Computed values

monoclinic Zr2TaTiSi4 in Pm, 2/2 superlattice by PET-MAD-S 1.6 (machine-learned potential) -> atomic volume 16 Å³/atom
monoclinic yttrium orthoniobate (YNbO4) in P2_1 by MACE-MPA-0 (machine-learned potential) -> atomic volume 13 Å³/atom; vs experimental value: YNbO4 (C2/c): volume = 12.22 Å³/atom (diffraction)
tetragonal Mg2ZnCdO4 in P-4m2, 2/2 superlattice by MACE-MPA-0 (machine-learned potential) -> atomic volume 13 Å³/atom
orthorhombic W4GeSi7 in Imm2 by SevenNet-l3i5 (machine-learned potential) -> atomic volume 14 Å³/atom
orthorhombic Cd2MgZnSeTe3 in Pmm2, 2/2 superlattice by GGA-PBE -> atomic volume 32 Å³/atom
NbWTa2S3Te3Se2 in P3m1, 1 + 1 superlattice by rVV10 -> atomic volume 23 Å³/atom
InGaAsP in Pmm2, 3 + 3 superlattice by GGA-PBE -> atomic volume 25 Å³/atom
orthorhombic ZrTiTa2W2 in Pmna, 2/2 superlattice by r²SCAN -> atomic volume 18 Å³/atom